anatase TiO₂ [I4₁/amd] (+2% [110] uniaxial strain) was studied in DFT (PBEsol), where its theoretical band gap equals 2.07 eV. In experiments on unstrained TiO2 (anatase, I41/amd), the band gap is 3.2 eV.

CeRu₂Si₂ [I4/mmm] (-3% biaxial strain parallel to (100)) was studied in rSCAN, where its total magnetic moment per atom equals 0.03 μB per atom.

Within rSCAN, WSnTe₄ [P3m1] (remark: doubtful: it includes the strain energy of another functional's geometry) is found to have an enthalpy of formation of 0.13 eV/atom.

Pb₂SbNbO₆ [Amm2] (+2.4% biaxial strain parallel to (001)) was studied in DFT (PBEsol), where its volume equals 15.7 Å3/atom.

In₂GaAl₃N₆ [P31m] was studied in MACE-MPA-0+D3(BJ) (machine-learned potential), where its polycrystalline shear modulus in the Voigt-Reuss-Hill approximation equals 88.05 GPa, its E_Hill equals 225.8 GPa, its C11 equals 296.6 GPa, its C12 equals 119.5 GPa, its C13 equals 90.77 GPa and its C33 equals 359.4 GPa.

ThTc2Si2 [I4/mmm] (+1.6% biaxial strain in the (001) plane, other dimensions held) was studied in SevenNet-l3i5 (machine-learned potential), where its lowest ω_opt(Γ) (< 0 if imaginary) equals 58.00 cm⁻¹.

TiGeSi [F222] (+3% uniaxial strain along [100]) was studied in DFT (PBEsol), where its theoretical band gap equals 0.00 eV.

TaSi₂ [P6/mmm] was studied in DFT (PBEsol) (remark: doubtful), where its electronic DOS in a window of about ±0.2 eV centered on the Fermi energy equals 0.394 states/eV per atom and its average electron speed at the Fermi level equals 9.088 10⁵ m/s.

Within MACE-MPA-0 (machine-learned potential), Ti₈Si₅Ge₃ [Pm] is found to have a bulk modulus B of 117 GPa.

CoAgCu₂ [C2/m] (+2% biaxial strain parallel to (001)) was studied in DFT (PBEsol), where its electronic DOS in a window of about ±0.2 eV centered on the Fermi energy equals 0.960 states/eV per atom, its average electron speed at the Fermi level equals 2.698 10⁵ m/s, its spin polarization near E_F equals -65.55 % and its largest on-site spin moment equals 1.598 Bohr magnetons.

Within MACE-MPA-0 (machine-learned potential), CdSe [P6₃mc] is found to have a volume of 30.3 Å3/atom.

Ta3SbO10 [Pm] was studied in MACE-MPA-0 (machine-learned potential), where its bulk modulus B equals 33 GPa.